DFT results

Au2Ba3Si4 [C2/m, No. 12] by DFT (r2SCAN) → V_zz at the Au nucleus 38.6 ×10²¹ V/m², Au quadrupolar asymmetry parameter η_Q 0.23, abs(C_Q) for Au 511 MHz, highest Au NQR frequency 258 MHz
Ba3CoC3N3 [P63/m, No. 176] by HSE06 + spin-orbit coupling → intrinsic a-axis conductivity normalised by the relaxation time τ at 600 K 8.8e-05 ×10¹⁸ per Ω m s, intrinsic a-axis conductivity normalised by the relaxation time τ at 900 K 0.0059 ×10¹⁸ per Ω m s, intrinsic electrical conductivity in the c direction divided by the relaxation time at 600 K 0.00013 ×10¹⁸ per Ω m s, intrinsic electrical conductivity in the c direction divided by the relaxation time at 900 K 0.011 ×10¹⁸ per Ω m s
GaCo2Nb2 [P4/mbm, No. 127] by r2SCAN + spin-orbit coupling → magnetocrystalline anisotropy coefficient 0.52 MJ/m³, magnetocrystalline energy 0.12 meV per magnetic atom
Zr5Sn3 [P63/mcm] by MS2 → ΔH_f -0.69 eV atom⁻¹ [experimental value: formation enthalpy -569.6 kJ/mol (direct synthesis calorimetry)]